Computed values

In3Cu5O4 (Pm), external pressure of 1.5 GPa by SCAN → calculated energy band gap 0.20 eV
YGaN2 (P-4m2), under uniaxial strain of +1.5% in the [001] direction, other dimensions fixed by HSE06@PBE → calculated energy band gap 1.49 eV
Zn4InAlO7 (P63/mmc) by DFT-PBE → calculated direct gap E_g,dir 1.201 eV
24R-ZnS (R3m), +3% (11-20) biaxial strain, out-of-plane dimension fixed by DFT-PBE → directionally averaged hole effective mass (harmonic mean) 0.404 m_0, E_strained − E_unstrained 16.50 meV atom⁻¹, mean in-plane stress σ_∥ (positive = tensile) 4.332 GPa; vs experiment: unstrained ZnS (phase not stated): hole mass = 0.59 m_e
Cd4Fe6MoO16 (C2) by PBE+U → magnetic moment per atom 0.00 μ_B/atom
SrPbF4 (P4/nmm) by rev-vdW-DF2 → electron effective mass 0.65 m_0
β-SrSi2, -1.2% [001] uniaxial strain by MS2 → calculated energy band gap 0.00 eV; vs experiment: unstrained SrSi2 (P4132): band gap = 0.04 eV (infrared optical conductivity)
Zn2HfSnO6 (R3) by DFT-PBE (remark: doubtful) → directionally averaged hole effective mass (harmonic mean) 4.463 m_0
AuSn (P6_3/mmc), fixed PtSn cell by LDA (VWN)+SOC → electronic density of states near the Fermi level (within about 0.2 eV) 0.306 states/eV per atom, average v_F 10.73 10⁵ m/s
Fe3CoNi2 (P3m1) by PET-OMat-S (machine-learned potential) → minimum optical phonon frequency ω_min at the Γ point (imaginary modes negative) 81.99 cm⁻¹
Pb2ScNbO6 (Amm2), fixed Pb2InNbO6 cell by DFT-r2SCAN → calculated direct gap E_g,dir 3.223 eV; vs experiment: unstrained Pb2ScNbO6 (alloy, Pm-3m): band gap = 3.2 eV (optical absorption edge)
Sr2MnFeO6 (P4/mmm), (100) biaxial strain, ε = -1.6% by DFT-PBEsol → atomic volume 10.7 Å^3/atom
CuInO2 (P4mm) by PBE+D3(BJ) → atomic volume 12.1 Å^3/atom; vs experiment: CuInO2 (R-3m): volume = 13.60 Å³/atom (diffraction)
t-ZrO2, +3.6% (001) biaxial strain, out-of-plane dimension fixed by PET-OMAD-S (machine-learned potential) → minimum optical phonon frequency ω_min at the Γ point (imaginary modes negative) -27.72 cm⁻¹
WSTe (P-6m2), (0001) biaxial strain, ε = -2.4% by TPSS (remark: doubtful: the gap is so narrow that the bands may be crossed or inverted) → calculated energy band gap 0.02 eV
Co5Ni5B2 (F-43m) by DFT-PBE → largest atomic spin magnetic moment 1.330 μB